When HfC (Fm-3m) is measured, a = 4.64 Å. rock-salt HfC in Fm-3m was studied in PBEsol, where its a equals 4.613 Å.

When MgO (Fm-3m) is measured, the shear modulus is 129 GPa (treated as isotropic solid), the Young's modulus is 294.7 GPa (ceramic, 298 K, sample density 3.506 g/cm3), the Poisson's ratio is 0.18 (295 K, Voigt-Reuss-Hill average of measured elastic constants), the C11 is 294 GPa (periclase, single crystal, 298 K, adiabatic) and the C12 is 95.6 GPa (periclase). Within vdW-DF2, MgO is found to have a modulus of elasticity in shear (isotropic) of 115 GPa, a polycrystalline elastic modulus E of 274 GPa, a ν_iso of 0.189, a C11 of 255 GPa, a C12 of 92.5 GPa and a C13 of 92.5 GPa.